Computed values

crystal & symmetry & system & functional & remark & mean atomic volume [A^3/atom] & measured \\
\hline
tetragonal As2Pt2Sr & I4/mmm, #139 & - & r2SCAN & - & 20.7 & - \\
TiVMoTe6 & Cm & - & vdW-DF-C09 & - & 25.0 & - \\
tetragonal CGe2 & I-4m2, #119 & - & GFN1-xTB (tight binding) & - & 16.1 & - \\
tetragonal AuCu & I4_1/amd, #141 & - & SevenNet-l3i5 (machine-learned potential) & - & 15.1 & AuCu (P4/mmm): volume = 14.39 Å³/atom (diffraction) \\
tetragonal Ga2MgZr & P4/mmm, #123 & - & PBEsol & - & 17.5 & - \\
trigonal CdF6InW & P312, #149 & - & PET-OMat-S (machine-learned potential) & doubtful: it relaxed to a cell whose proportions differ from the given one's by over 8% & 24.5 & - \\
Ba3MgO & Pm-3m & +1% biaxial strain in the (001) plane & SCAN & - & 34.8 & - \\
hcp osmium & - & - & SG4 & - & 13.9 & volume = 13.99 Å³/atom (diffraction) \\
monoclinic ordered ZrSe1.75S0.25 & Cm, #8 & - & BEEF-vdW & - & 27.9 & - \\
2H-CuAlO2 & P63/mmc & -1.2% biaxial strain in the (11-20) plane & r2SCAN+D3(BJ)-ATM & - & 9.7 & unstrained CuAlO2 (P63/mmc): volume = 9.99 Å³/atom (diffraction) \\
rock salt zinc telluride & Fm-3m, #225 & - & TM & - & 22.3 & ZnTe (F-43m): volume = 28.22 Å³/atom (diffraction) \\
orthorhombic In2La3 & Immm, #71 & - & r2SCAN+SOC & - & 32.2 & - \\
hexagonal silica (SiO2) & P6_322, #182 & +1.6% uniaxial strain along [0001] & SCAN+rVV10 & - & 15.6 & unstrained SiO2 (P3221): volume = 12.56 Å³/atom (298 K, diffraction) \\
NbMoAgAl5 & Pmm2 & - & PBEsol & - & 15.5 & - \\
rhombohedral AuNi5Sn6 & R-3, #148 & at 8 GPa & r2SCAN+rVV10+SOC & - & 16.7 & - \\
InGa3P3As & Amm2 & +0.5% uniaxial strain along [001] & HSE06 & - & 22.3 & - \\